According to HSE06+D3(BJ), MoSeTe (No. 6) has an energy of formation of -0.53 eV/atom.

According to PBEsol, Ni5ZnSe (P4/mmm) has an energy of formation of -0.15 eV/atom.

At the r2SCAN+D4 level, Sr5AsP7 (No. 8) (remark: doubtful: it includes the strain energy of another functional's geometry) shows an energy of formation of -1.05 eV/atom.

According to HSE06, Ag2Zn3 (P-3m1) has an energy of formation of 0.04 eV/atom.

According to RPA@PBEsol, Co2FeSi (No. 225) (remark: doubtful: it includes the strain energy of another functional's geometry) has an energy of formation of -0.31 eV/atom. When it is measured, the formation enthalpy is -154 kJ/mol, or -0.398 eV/atom (powder, 298 K, high-temperature direct synthesis calorimetry).

At the PBEsol level, Ta2NbRh9 (P-3m1) shows an energy of formation of -0.60 eV/atom.

At the MACE-MPA-0 (machine-learned potential) level, Rb2InScS4 (No. 10) shows an energy of formation of -1.28 eV/atom.

According to WC, BaIrGe3 (No. 107) (remark: doubtful: it includes the strain energy of another functional's geometry) has an energy of formation of -0.58 eV/atom.

According to RPA@r2SCAN, LaHF2 (No. 160) has an energy of formation of -2.95 eV/atom.

At the MACE-MPA-0 (machine-learned potential) level, LaAuS2 (No. 12) shows an energy of formation of -1.35 eV/atom.

According to HSE06, ordered Ta0.25Nb0.75AsO (No. 8) has an energy of formation of -1.15 eV/atom.

According to PBEsol, cubic Mg2Ge has an energy of formation of -0.29 eV/atom. Experimentally, it has a formation enthalpy of -120 kJ/mol (most negative of the published measurements).